First-principles data

| Crystal | Symmetry | System | lab value | Method | Remark | Result |
|---|---|---|---|---|---|---|
| LaAlSe3 | C2/m | - | - | r2SCAN+rVV10 | - | splitting of the top two valence bands 0.66 eV |
| Mg4PdIn2 | Cmmm | - | - | r2SCAN meta-GGA | - | reflectivity at 450 nm 65 %; reflectivity at 550 nm 65 %; reflectivity at 633 nm 65 %; reflectivity at 650 nm 65 % |
| chromium aluminum carbide | R-3m, #166 | - | Cr2AlC (211 MAX phase, P63/mmc): shear modulus 116 GPa; Cr2AlC (P63/mmc): Young's modulus 282 GPa (polycrystal, parallel to compaction direction, sample density 4.94 g/cm3), Poisson's ratio 0.2, density 5.17 g/cm³ (polycrystal, dense hot-pressed sample), bulk modulus 165 GPa (powder, synchrotron X-ray diffraction in diamond-anvil cell) | r2SCAN meta-GGA | - | shear modulus G 96.1 GPa; Young's modulus 236 GPa; Poisson's ratio 0.23; calculated density 5.00 g/cm^3; K 146 GPa; universal anisotropy 0.33 |
| RbZr2As3O12 | R-3c, #167 | - | - | r2SCAN meta-GGA | - | calculated change in the smallest direct energy gap per unit volumetric strain -4.60 eV; K 100 GPa |
| Sc2CoIr3Si4 | P-4m2 | - | - | r2SCAN meta-GGA | - | Sc 3d contribution to N(EF) in states per eV per Sc atom 0.91; Co 3d contribution to N(EF) in states per eV per Co atom 0.66; Ir 5d contribution to N(EF) in states per eV per Ir atom 0.42; Si 3p contribution to N(EF) in states per eV per Si atom 0.35 |
| BiPd2BaAs | P21/m, #11 | - | - | r2SCAN meta-GGA | metallic, and in good metals electrons carry most of the heat | Pugh ratio (K/G) 3.27; compressional wave velocity 3.37 km/s; transverse elastic wave velocity vt 1.57 km/s; average elastic wave velocity vm 1.77 km/s; Debye temperature θD 183 K; lower limit of lattice thermal conductivity 0.44 W m-1 K-1 |
| K2As | R-3m, #166 | - | - | r2SCAN+rVV10 | - | average volume per atom 32.9 Å³ per atom |
| AlMnY2C | P4/mmm, #123 | - | - | r2SCAN meta-GGA | - | elastic modulus c11 204 GPa; elastic modulus c12 15.0 GPa; elastic modulus c13 43.5 GPa; elastic modulus c33 178 GPa; elastic modulus c44 74.4 GPa; elastic modulus c66 37.0 GPa |
| Ca2Ag4Ga5 | Immm | - | - | r2SCAN meta-GGA | - | resistivity × MFP, worst axis 35.2 ×10⁻¹⁶ Ω m² |
| Y3Au4Sn2Si2 | Immm | 119Sn Mössbauer spectrum | - | r2SCAN meta-GGA | - | Sn IS vs. CaSnO3 or SnO2 1.68 mm/s; Sn quadrupole splitting -0.82 mm/s; zz component of the Sn electric-field-gradient tensor in its principal axis system 9.30 ×10²¹ V/m²; η of the EFG at Sn 0.61 |
| Rh2La3Ge7 | Cmmm, #65 | - | - | r2SCAN meta-GGA | - | average volume per atom 21.1 Å³ per atom |
| Pt4MgSc5 | P4/mmm, #123 | - | - | r2SCAN meta-GGA | - | resistivity × MFP, worst axis 30.3 ×10⁻¹⁶ Ω m² |